Simulation summary

orthorhombic perovskite LaCrO3 was studied in r2SCAN+U, where its largest atomic moment equals 2.37 μB, its magnetisation equals 0.00 T and its lead of parallel spins over the best other order equals -63 meV per magnetic atom. In experiments on it, the ordered moment is 2.8 μB (powder, for Cr, neutron diffraction).

TiTaB4 (Immm, No. 71) was studied in PBEsol, harmonic, where its lowest optical phonon at Γ (negative if imaginary) by PBEsol equals 244 cm⁻¹, its highest phonon at Γ without the LO shift by PBEsol equals 880 cm⁻¹, its lowest phonon among the waves that double the cell (negative if imaginary) by PBEsol equals 138 cm⁻¹, its most imaginary phonon (negative, or 0 if there is none) by PBEsol equals 0 cm⁻¹, its top of the phonon spectrum by PBEsol equals 880 cm⁻¹ and its mean phonon frequency by PBEsol equals 516 cm⁻¹.

Within r²SCAN, YbGaAl (P63mc, No. 186) is found to have a resistivity at 300 K of 17.8 μΩ cm.

Within r²SCAN, MnNiAsP (P3m1, No. 156) is found to have a largest atomic moment of 3.10 μB, a magnetisation of 0.00 T, a size of the spin polarisation at Fermi level of 0.0 % and a lead of parallel spins over the best other order of -45 meV per magnetic atom.

CsCaTaO4 (P21/m, No. 11) was studied in r2SCAN, of the electrons alone, at long wavelengths, where its refractive index equals 1.962 and its birefringence equals 0.051.

Within r²SCAN, Ag3AsO4 (P-43n) is found to have a density of 6.64 g/cm³, an energy above competing phases of 9 meV/atom and a cohesive energy of 3.60 eV/atom. In experiments on it, the density is 6.657 g/cm³ (298 K).

Within r²SCAN, NaAsTe2 (R-3m) (temperature: 600, carriers: holes, doping: 19) is found to have a calculated band gap with spin-orbit coupling of 0.95 eV.

ScNbNi6 (Pmm2, No. 25) was studied in r²SCAN, where its formation energy equals -0.31 eV per atom.

(H3O)PbI3 (R-3, No. 148) was studied in at 0 K, the Pockels tensor, where its largest clamped Pockels coefficient r equals 0.00 pm/V, its clamped n³r over the permittivity along the field in the best direction equals 0.00 pm/V and its largest clamped n³r equals 0.00 pm/V.

Within r²SCAN, ScMgZr2 (Fm-3m, No. 225) is found to have a formation energy of 0.17 eV per atom.

CuZnTeI (I212121, No. 24) was studied in r2SCAN with spin-orbit coupling, where its linear coefficient of the valence edge's spin splitting in r2SCAN equals 0.19 eV Å and its valley splitting of the valence edge in r2SCAN equals 0.000 meV.

Within PBEsol, Zr2Nb5Zn (P4/mmm, No. 123) is found to have a resistivity at 300 K of 39.8 μΩ cm.

Within r2SCAN+rVV10, Li2IrTlH6 (R-3, No. 148) is found to have a change of the mean refractive index with pressure of 35.44 10⁻³ per GPa, a largest stress-optic coefficient of 70.7 per TPa, a largest acousto-optic figure of merit for longitudinal sound of 91.63 10⁻¹⁵ s³/kg and a largest Brillouin figure n⁷p²/ρv of 1323 10⁻⁹ m² s/kg.

Within r2SCAN+rVV10, CuGa2Te3I (Cm, No. 8) is found to have a density of 5.59 g/cm³, an energy above competing phases of 23 meV/atom and a cohesive energy of 3.11 eV/atom.

SrHgS2 (C2/m, No. 12) was studied in r²SCAN, where its net magnetic moment equals 0.00 μB per atom.

LiSbS2 (C2/m) (start: r²SCAN) was studied in GW (G0W0 from r2SCAN), where its calculated band gap equals 2.49 eV.

PdGaO2 (R-3m, No. 166) was studied in r2SCAN+rVV10, where its density equals 7.74 g/cm³, its energy above competing phases equals 19 meV/atom, its cohesive energy equals 4.77 eV/atom and its states at Fermi level equals 0.11 per eV per atom.

Sr2ThSn2As4 (P-3m1, No. 164) was studied in r2SCAN+rVV10, where its density equals 6.16 g/cm³ and its cohesive energy equals 4.35 eV/atom.

Ca2(HF)2(AsF6)(HF2)2F (P4322, No. 95) was studied in r²SCAN, where its formation energy equals -2.65 eV per atom.

Within derived from a calculation of effective masses (r2SCAN on HSE06+D3's structure, without spin-orbit coupling), SiAsH (P3m1, No. 156) is found to have a mean hole mass within the layers in r2SCAN of 1.56 mₑ.

Within r2SCAN+rVV10, CaNbO2N (Cc, No. 9) is found to have a formation energy of -2.60 eV per atom.

Within r²SCAN, RaF2 (Fm-3m) is found to have a net magnetic moment of 0.00 μB per atom.

Within PBE, Na2Au (I4/mmm, No. 139) is found to have a density of 5.50 g/cm³, an energy above competing phases of 58 meV/atom, a cohesive energy of 1.96 eV/atom and a states at Fermi level of 0.30 per eV per atom.

MoB2C (R-3m, No. 166) was studied in r²SCAN, where its formation energy equals 0.40 eV per atom.